We ran SCAN on red bronze Mo3KO9 (#12) and found that its a is 14.402 Å, its lattice parameter b is 7.654 Å, its c is 6.384 Å and its lattice angle β is 92.62 degrees.
When orthorhombic zinc silicon nitride (#33) is calculated with DFT-LDA, the theoretical Eg is 3.70 eV.
When perovskite KCuF3 (I4/mcm) is calculated with r2SCAN-L, the a is 5.832 Å and the c is 7.851 Å. In the lab, it shows a = 4.141 Å (tetragonal polytype, I4/mcm, perovskite subcell).
When Mn2SrAs2 (#164) is calculated with vdW-DF-cx (remark: in its own antiferromagnetic order), the total magnetic moment per atom is 0.00 μB/atom.
When monoclinic bismuth sesquioxide is calculated with GGA-PBE, the a is 5.932 Å, the lattice parameter b is 8.364 Å, the c is 7.574 Å and the lattice angle β is 112.69 degrees. In the lab, Bi2O3 (P21/c) shows a = 5.849, b = 8.166, c = 7.51 Å (monoclinic alpha, P21/c setting, on the paper's own axes).
When BiKSe2 (#166) is calculated with HSEsol, the a is 4.223 Å and the c is 22.891 Å. As measured, it has a = 4.264, c = 23.029 Å (298 K, synchrotron powder diffraction).
We ran r2SCAN, corrected for spin-orbit coupling on CdI2-type stannic selenide and found that its theoretical direct band gap is 1.41 eV. Measurements on it find a smallest direct gap of 1.62 eV (optical measurement).
We ran HSEsol on B2 cobalt monoaluminide and found that its elastic stiffness constant C33 is 291 GPa, its elastic stiffness constant C44 is 158 GPa and its elastic stiffness constant C66 is 158 GPa.